Simulation summary

free-standing wurtzite (P6_3mc) ZnO(11$\bar{2}$0) slab with 6 cation layers, uncovered surfaces
functional: one-shot HSE06 on r²SCAN+rVV10 orbitals and geometries
remark: not checked against measurements
E$_{surf}$ (mean of both faces): 1.04 J/m²
energy above the bulk wurtzite phase (P63mc): 315.3 meV per cation

reaction acac* → CH3CCHC(CH3)O* + O* on Si-terminated CoSi2(111), acac: acetylacetonate
functional: harmonic transition-state theory on rev-vdW-DF2
remark: this method missed its lab check on barriers
log10(k$_{f}$/s⁻¹) at 200 °C: 7.2
log10(k$_{f}$/s⁻¹) at 300 °C: 8.0
log10(k$_{f}$/s⁻¹) at 400 °C: 8.4
lg(k$_{rev}$/s⁻¹) at 300 °C, site-normalised, unit coverages: 8.0

a-InGaZnO$_{4}$ (cooling rate 3 K/ps), Zn atom (bonded to 4 O; 3.87 Å from the defect) at an O vacancy (charge 0; the missing O was bonded to 1 Ga and 2 Zn; nearest metals Ga at 1.4 Å, Zn at 1.8 Å, Zn at 1.9 Å, Ga at 2.9 Å and Ga at 3.0 Å)
functional: LAK on r²SCAN geometries
remark: such values missed their lab check; a learned potential made the glass
electric quadrupole interaction constant C_Q(⁶⁷Zn): 26.6 MHz

bare Rh(111), surface Rh atom (bonded to 9 Rh, and to C of the adsorbate; 0.1 Å above the adsorbate-free surface's top heavy atom; one of 2 alike) beside intact adsorbed C2H2, coverage 1.01 per nm²
functional: r²SCAN on r²SCAN+rVV10 geometries
Rh Bader charge (ground state): 0.07 e
final-state Bader charge of Rh, including the core-hole charge: -0.07 e

ScRuGe in P-62m
functional: r2SCAN
lattice parameter a: 6.959 angstrom
lattice constant c: 3.455 angstrom
lab value: a = 6.948 Å (Guinier powder X-ray diffraction)

B_Al–Sc_Al defect pair at the (21$\bar{3}$0) 180° domain wall in wurtzite AlN, IDB* inversion domain boundary, kinks every 2½ unit cells, wall step by motion of these kinks, defect charge 0, positions (0.333, 0.667, 0) and (-0.667, -0.333, 0) in units of the nonpolar parent's lattice vectors, 1 defect per 82 Å² of wall
functional: r²SCAN+rVV10
d$_{min}$(Sc) in the preferred domain: 2.03 angstrom
Bader charge of Sc in its preferred domain: 1.88 e

Pt$_{2}$CdZn in P4/mmm, single-crystalline, specularity parameter p = 0, average over crystal orientations
functional: r²SCAN + a Boltzmann size-effect model
remark: not checked against measurements; its bulk resistivity comes from a calculation that missed its lab check
295 K resistivity of a 5 nm-thick film: 13.2 μΩ·cm
295 K resistivity of a 10 nm-thick film: 8.78 μΩ·cm
295 K resistivity of a 20 nm-thick film: 6.28 μΩ·cm
295 K resistivity of a 50 nm-thick film: 4.59 μΩ·cm

Sn(NMe2)4 adsorbed on bare Si(100), with buckled dimers (p(2×2)), 0.85 intact molecules per nm²
functional: r²SCAN+rVV10
remark: at best metastable, as a reacted form is lower in r2SCAN+rVV10
deformation energy of the substrate: 0.60 eV
deformation energy of the adsorbate: 1.07 eV
adsorbate-surface interaction energy E$_{int}$ at the adsorbed geometry: -3.67 eV
nonlocal dispersion contribution to the adsorption energy: -0.77 eV

bare W(110) surface, reaction [C8H20NSi]* + Hf(NMe2)4 → NMe2* + [C8H20NSi]Hf(NMe2)3* (Hf(NMe2)4 = tetrakis(dimethylamido)hafnium) at a full inhibitor layer of butyl(dimethylamino)dimethylsilane (bound by SiMe2(nBu)(NMe2) → SiC8H20N* + ½ H2; 2.0 per nm²), simulation cell cross-section 1.48 nm²
functional: optB88-vdW//r²SCAN+rVV10
remark: not checked against measurements; from a constrained structure, not a true saddle
transition-state energy referenced to the reactants at infinite separation: 1.98 eV
reaction barrier from the adsorbed state: 3.18 eV

gaseous SiH3CH2CH2SiH2
functional: ωB97M-V//ωB97X-D3(BJ)
remark: not checked against measurements
adiabatic ionization energy (AIE): 6.13 eV

V_O in a stack of (010) m-HfO$_{2}$ between (001) TiN electrodes, in the m-HfO$_{2}$ dielectric, 4.4 Å from the terminating plane of the electrode at interface 2, first shell of 4 Hf, density per area 9.4×10¹³ cm⁻²
functional: r2SCAN
remark: one site in one model; only its sign was checked against measurements
electron barrier shift (positive for an increase in effective work function): 0.02 eV

Hf$_{0.5}$Zr$_{0.5}$O$_{2}$ with the monoclinic P21/c structure, Sr acceptors on 6.25% of the cation sublattice, O-site vacancies (3.12%) providing charge compensation, in-plane cell vectors of the polar phase's (001) plane scaled by -2% biaxial strain, own orientation of lowest energy, one special quasi-random Hf$_{15}$Zr$_{15}$Sr$_{2}$O$_{62}$ cell
functional: LDA
remark: not checked against measurements
mean static relative permittivity at constant strain: 18.0
zero-frequency out-of-plane permittivity, strain-clamped, with the long axis along the film normal and an in-plane twofold axis: 15.4
mean optical dielectric constant: 5.08
ε$_{min}$^S (static, smallest principal value): 15.2
median principal value of the static relative permittivity tensor, constant strain: 18.7
largest eigenvalue of the static dielectric tensor at fixed strain: 20.2